Simulation summary

| formula | symmetry | case | method | average volume per atom [Å^3/atom] | lab value |
|---|---|---|---|---|---|
| Rh$_2$MnSi | Pmma, No. 51 | - | r²SCAN | 13 | - |
| NaMn2SbTe | I41md | - | HSE | 29 | - |
| Ra$_2$TaMoO$_6$ | Fm$\bar{3}$m, No. 225 | - | r²SCAN | 14 | - |
| MgF2 | Fd-3m | - | GGA-PBE | 27 | MgF2 (P42/mnm): volume 10.73 Å³/atom (diffraction) |
| La$_2$Ir$_8$B$_7$ | P1, No. 1 | - | GGA-PBE | 14 | - |
| LaY$_2$Ge$_6$ | P$\bar{4}$m2, No. 115 | - | r²SCAN | 22 | - |
| Na$_5$PuO$_6$ | C2/m, No. 12 | - | r²SCAN | 13 | - |
| LiDyS2 | R-3m | - | r2SCAN+rVV10 | 20 | - |
| CuHgMn2O6 | C2/m | - | r²SCAN | 14 | - |
| GaAlTe$_5$ | I$\bar{4}$, No. 82 | - | r²SCAN | 33 | - |
| Ti$_3$MoB$_6$ | Amm2, No. 38 | - | r²SCAN | 9 | - |
| GdBi$_2$O$_4$(IO$_3$) | Cm, No. 8 | - | r2SCAN+rVV10 | 16 | - |
| RbGeI$_3$ (rubidium germanium iodide) | Pnma, No. 62 | - | r2SCAN+rVV10 | 38 | RbGeI3 (Pm-3m): volume 43.07 Å³/atom (diffraction) |
| CsNbF$_6$ (cesium hexafluoroniobate) | R3m, No. 160 | - | GGA-PBE | 38 | CsNbF6 (R-3): volume 18.22 Å³/atom (diffraction) |
| SbXeF7 | P21/m | - | r2SCAN+D4 | 20 | - |
| Pu$_2$Pt$_3$Ga | R$\bar{3}$m, No. 166 | - | GGA-PBE | 19 | - |
| LaCoAl3 | I4mm | no spin | r²SCAN | 19 | - |
| RbMo2Br4Cl3 | C2 | - | r2SCAN+rVV10 | 27 | - |
| CsAgCoTe$_2$ | Cccm, No. 66 | - | r2SCAN+rVV10 | 31 | - |
| U$_2$O$_2$Cl$_5$ | Cmmm, No. 65 | - | r2SCAN+rVV10 | 27 | - |
| Ba3SbI3 | I4132 | - | r2SCAN+rVV10 | 49 | - |
| TmPd2Si | Pnma | - | r²SCAN | 17 | - |
| Cs$_2$Pu$_2$O$_7$ | I4/mmm, No. 139 | - | r²SCAN | 19 | - |
| Sr2Cu2ThSe5 | C2/m | - | r2SCAN+rVV10 | 25 | - |